According to PBE, In10GaSn (C2, no. 5) (+1.2% biaxial strain in the (001) plane) has a V/N of 27.1 Å³ per atom.

At the LDA level, N2OCl (R-3m, no. 166) shows a V/N of 12.4 Å³ per atom.

At the optB88-vdW level, B2 NbRu (remark: without LO-TO splitting) shows a maximum zone-center phonon frequency (no LO-TO splitting) of 111 1/cm.

According to PBE, ordered Ge0.5Si0.5O2 (Cmmm, no. 65) has a Hill shear modulus of 157.2 GPa, a VRH-averaged elastic modulus E of 386.1 GPa, a Poisson's ratio (Voigt–Reuss–Hill average) of 0.228, a polycrystalline longitudinal elastic wave velocity vl of 9.319 km/s and a speed of sound (shear waves, polycrystal) of 5.529 km/s.

At the rev-vdW-DF2 level, WAg (Pm-3m, no. 221) (remark: without LO-TO splitting) shows a maximum zone-center phonon frequency (no LO-TO splitting) of 161 1/cm.

At the PBE level, LuYAl2O6 (R32, no. 155) shows an electron effective mass of 0.50 m_e.

According to PBEsol, RuVSi4 (P4/mmm, no. 123) has an average DOS within approximately ±0.2 eV of the Fermi level of 0.477 states/eV per atom.

According to PET-OMat-S+D3(BJ) (machine-learned potential), hexagonal InN (-0.75% biaxial strain in the (0001) plane) has a total energy per atom referenced to zero strain of 1.327 meV per atom and a ⟨σ∥⟩ (tension positive) of -1.818 GPa.

According to PBE, ordered Mg0.5Zn0.5O (P-4m2, no. 115) has a Hill shear modulus of 43.78 GPa, a VRH-averaged elastic modulus E of 117.2 GPa, an elastic stiffness c11 of 203.3 GPa, an elastic stiffness c12 of 58.54 GPa and an elastic stiffness c13 of 106.7 GPa.

According to revTPSS, TaIrAl2 (I-4m2, no. 119) (-1.2% uniaxial strain along [110]) (remark: doubtful: it includes the strain energy of another functional's geometry) has a total energy per atom referenced to zero strain of 1.844 meV per atom.

According to HSEsol, Sc2InN3 (P-3m1, no. 164) has a theoretical bandgap energy of 2.08 eV.

According to PET-OMAD-S+D3(BJ) (machine-learned potential), SiO2 (Pccn) (+3% biaxial strain in the (100) plane) has a total energy per atom referenced to zero strain of 14.59 meV per atom and a ⟨σ∥⟩ (tension positive) of 5.759 GPa.

According to PBE, wurtzite BN (+1.5% biaxial strain in the (0001) plane, other dimensions held) has an electron effective mass of 0.43 m_e.

At the PBEsol level, L12 Ni3Pd (Pm-3m) shows a wavenumber of the lowest-lying optical phonon at the Brillouin zone centre (negative if imaginary) of 170.7 1/cm.

According to MACE-MPA-0 (machine-learned potential), cubic SrTiO3 (Pm-3m) (at 3 GPa) has a bulk modulus B0 of 186 GPa. When SrTiO3 (cubic perovskite, Pm-3m) at ambient pressure is measured, the bulk modulus is 177 GPa (resonant ultrasound spectroscopy).

At the PBEsol level, CaMg9Co2 (P6/mmm) (+1.6% uniaxial strain along [1-100], other dimensions held) shows a theoretical bandgap energy of 0.00 eV.

According to PBE, Ta5As6 (P6_3/mcm, no. 193) has a ΔEf of -0.20 eV atom⁻¹.

At the BLYP level, In5N2P3 (Cm, no. 8) (-2% biaxial strain in the (11-20) plane) shows an average DOS within approximately ±0.2 eV of the Fermi level of 0.076 states/eV per atom.

At the PBEsol level, BaCaVO4 (I4mm, no. 107) (-1.5% biaxial strain in the (100) plane) shows a c of 12.51 angstrom, a ρ of 5.362 g cm⁻³, a mean nearest-neighbor separation of 2.082 angstrom, a minimum distance from Ca to its nearest neighbors of 2.495 angstrom, a longest Ca–neighbour distance in the first coordination sphere of 2.697 angstrom and a strain perpendicular to the (100) plane of 1.198 %.

According to optB88-vdW, ordered Hf0.5Ti0.5C (P4/mmm, no. 123) has a V/N of 11.5 Å³ per atom.

According to PBE, Ho2FeSe4 (Fd-3m, no. 227) has a V/N of 26.8 Å³ per atom.

At the r2SCAN level, MgCdZn2S4 (Amm2, no. 38) shows a longest Cd–neighbour distance in the first coordination sphere of 2.516 angstrom.

According to MACE-MPA-0 (machine-learned potential), ordered NbAs0.5P0.5 (Imm2, no. 44) (+2% biaxial strain in the (100) plane) has a total energy per atom referenced to zero strain of 12.98 meV per atom and a ⟨σ∥⟩ (tension positive) of 5.999 GPa.

According to r2SCAN+rVV10, Ca2TiZrO6 (P4/mmm, no. 123) (remark: doubtful) has a harmonic average of the effective mass of holes over crystal directions of 1.327 m_e.